compound; symmetry; theory; V/N [A^3/atom]; experiment
Al3N2P; Cmc21; B3PW91; 13.0; -
V4Pd3; P6/mmm, no. 191; HISS+SOC; 14.7; -
Pt4PdNi5; P4/mmm; DFT (r2SCAN); 13.1; -
Sr4Ag3AuBi4; P-43m; DFT (r2SCAN); 30.5; -
Ge2Si2C; Imm2, no. 44; DFT-PBEsol; 16.9; -
Ti6Ga2Se; Fm-3m; r2SCAN+SOC; 17.7; -
ordered Pd2PtAl0.5In0.5; I4/mmm, no. 139; hybrid DFT (HSE06); 15.3; -
barium orthogermanate; I4/mmm, no. 139; MACE-MPA-0 (machine-learned potential); 15.4; -
TaMoSi; P-62m; PET-OMat-S (machine-learned potential); 15.4; -
Nb5In; P4/mmm; PET-OMat-S (machine-learned potential); 19.0; -
SrBiBS4; C2/m, no. 12; PET-MAD-S 1.6+D3(BJ) (machine-learned potential); 23.0; -
Fr3KCl4; Cmmm, no. 65; LAK; 41.3; -
Ga5AlN3As3; P31m, no. 157; DFT (r2SCAN); 16.5; -
Pt7Au2; P-31m, no. 162; PET-MAD-S 1.6 (machine-learned potential); 15.9; -
LaRhGa4SiGe; P4mm, no. 99; DFT (r2SCAN); 18.6; -
ordered CsCaAs0.25P0.25Sb0.5; I4mm, no. 107; r2SCAN0; 39.6; -
LiHfRhPb; F-43m, no. 216; MACE-MPA-0+D3(BJ) (machine-learned potential); 16.7; -
TaNi; P4/nmm, no. 129; EAM (force field); 14.2; -
TiV2Mn; Immm; DFT-PBEsol; 12.9; -
Y3Cu2Zn4; C2/m, no. 12; DFT-PBEsol; 18.7; -
SrMg6Al2; P4/mmm, no. 123; DFT (r2SCAN); 24.2; -
MoIr4Cu3Al4; C2; DFT (r2SCAN); 13.7; -
ordered Mg0.2Hg0.8Se0.2Te0.8; Imm2, no. 44; DFT-PBEsol; 32.9; -
Cs2AsPS6; Imm2; DFT-PBEsol; 29.9; -
bismuth telluride; Cm, no. 8; rVV10; 36.6; Bi2Te3 (R-3m): volume 33.95 Å³/atom (diffraction)
AgPdZnSi2; C2, no. 5; HSE12; 16.9; -
ordered LaRuIrAs0.5P1.5; C2, no. 5; HISS; 17.9; -
UO3; Pm-3m; DFT-PBEsol; 17.6; volume 18.06 Å³/atom (diffraction)
In2AlN3; P-3m1; CHGNet 0.3.0 (machine-learned potential); 11.5; -
SrCuTaS4; P21/m; hybrid DFT (HSE06); 27.5; -
CsRb2Ag3AsP; R3m; hybrid DFT (HSE06); 30.9; -
Cu4MnTe4; I-42m, no. 121; DFT-PBEsol; 22.4; -